Simulation summary

Calculations on Sr3PbO4 [Fmm2] with HSE06 yield a computed VBM–CBM gap of 3.4 eV. Calculations on scandium oxyiodide (ScOI) [P2₁/c] with r²SCAN+D4 yield a ΔE_f of -2.8 eV/atom. Calculations on lutetium oxide chloride (LuOCl) [P4/nmm] with r²SCAN+D4 yield a lowest optical phonon frequency at Γ of 88 1/cm, a maximum zone-center phonon frequency with LO-TO splitting of 589 1/cm and a smallest principal static dielectric constant of 10.79. Calculations on Ba1 O3 Po1 [R3̄c] with HSE06 yield a net magnetization of 0.0 Bohr magnetons per atom. Calculations on B1 Co1 N1 Th1 [P4/nmm] with PBEsol yield a logarithmically averaged phonon energy ħω_log of 30.2 meV and a twice the first moment of the Eliashberg function α²F(ω) of 549 meV². With r²SCAN+rVV10, we obtain for monoclinic RbTaO3 [C2/m] a cell volume per atom of 16 Å³ per atom. As measured, RbTaO3 (C2/m) has a volume of 16.53 Å³/atom (diffraction). With r2SCAN, we obtain for C2 U1 Zr1 [R3̄m] a theoretical density of 10.25 g/cm³, an energy relative to competing phases of 10 meV/atom, a cohesive energy E_c of 7.23 eV/atom and a D(E_F) of 0.55 per eV per atom. Calculations on Ba3LuSb2O9 [Immm] (gap: G0W0, wavelength: 285, thickness: 500) with r²SCAN with independent particles and G0W0's gap, at long wavelengths yield a n(0) (IPA) of 2.05 and a zero-frequency birefringence at the independent-particle level of 0.015. With HSE06, we obtain for Cs3 Na1 Se2 [Cmcm] a computed VBM–CBM gap of 2.5 eV. Calculations on H2 Pd3 [P3̄m1] with r²SCAN+rVV10 yield a net magnetization of 0.0 Bohr magnetons per atom. With r2SCAN, we obtain for Al1 Ge1 Na1 Pt3 [Imm2] a theoretical density of 11.28 g/cm³, an energy relative to competing phases of 29 meV/atom, a cohesive energy E_c of 4.96 eV/atom and a D(E_F) of 0.22 per eV per atom. With r²SCAN+rVV10, we obtain for I3 P8 Y1 [P1̄] a ΔE_f of -0.5 eV/atom. Calculations on Cs2NaSbF6 [Fm-3m] with r2SCAN yield a ΔE_f of -2.8 eV/atom. With r2SCAN, we obtain for S1 Sc4 Se3 [R3̄m] a net magnetization of 0.0 Bohr magnetons per atom. Calculations on magnesium nitride chloride (Mg₂NCl) [R3̄m] with HSE06 yield a computed minimum direct energy gap of 3.71 eV. Calculations on seleninyl difluoride (SeOF₂) [Pca2₁] with r²SCAN+rVV10 yield a ΔE_f of -1.5 eV/atom. With phonons alone in r²SCAN, at 300 K, we obtain for Li2PtP [P3m1] a mean free path of conduction electrons at 300 K with the r2SCAN meta-GGA of 6.4 nm. Calculations on Mo4 P5 Pd1 [P6₃/mmc] with PBEsol yield a theoretical density of 7.48 g/cm³ and a D(E_F) of 0.30 per eV per atom. With r²SCAN+rVV10, we obtain for Al4 Ga1 Sb5 [Imm2] a cell volume per atom of 29 Å³ per atom. Calculations on C2 Hf1 N2 S3 [C2/m] with r²SCAN+rVV10 yield a computed VBM–CBM gap of 1.6 eV. Calculations on B4 Li4 Ta1 [P3̄m1] with r2SCAN yield a ρ(300 K) of 12 μΩ cm. With HSE06, we obtain for Ba2 Lu1 Nb1 O6 [Fm3̄m] a computed VBM–CBM gap of 4.6 eV. With r2SCAN, we obtain for normal spinel magnesium indate a theoretical density of 5.90 g/cm³, an energy relative to competing phases of 39 meV/atom and a cohesive energy E_c of 4.69 eV/atom. With HSE06, we obtain for CaP [P-62m] a computed VBM–CBM gap of 1.0 eV. With r²SCAN+rVV10, we obtain for Bi1 O3 Sb1 [F4̄3m] a cell volume per atom of 17 Å³ per atom. With HSE06, we obtain for NaBa2TlPo4 [I-42m] a computed VBM–CBM gap of 1.0 eV. With r2SCAN, we obtain for SnSe [C2/m] a theoretical density of 5.74 g/cm³, an energy relative to competing phases of 12 meV/atom and a cohesive energy E_c of 3.34 eV/atom. Measurements on SnSe (Pnma) find a cohesive energy of 619 kJ/mol (heats of formation). Measurements on SnSe (orthorhombic, Pnma) find a density of 6.18 g/cm³. Calculations on half-Heusler MgCuSb [F-43m] with r²SCAN, for the best-conducting or the mean polarisation yield a lowest plasmon energy ħω_p (highest-conductivity or averaged polarization) of 14.94 eV. Calculations on chalcopyrite TlCuS₂ with HSE06 with spin-orbit coupling yield an E_inv (HSE06, negative for inverted bands) of 0.03 eV and a HSE06 topological band gap of 0.00 eV. With vdW-DF-cx, we obtain for MoS2 [C2/m] a cell volume per atom of 17 Å³ per atom. Experiment gives MoS2 (R3m) a volume of 17.68 Å³/atom (diffraction). With r2SCAN, we obtain for Y2CO [I41/amd] a cell volume per atom of 15 Å³ per atom. With r2SCAN, we obtain for Ca1 Cd1 Na2 Sb2 [Pmc2₁] a cell volume per atom of 28 Å³ per atom.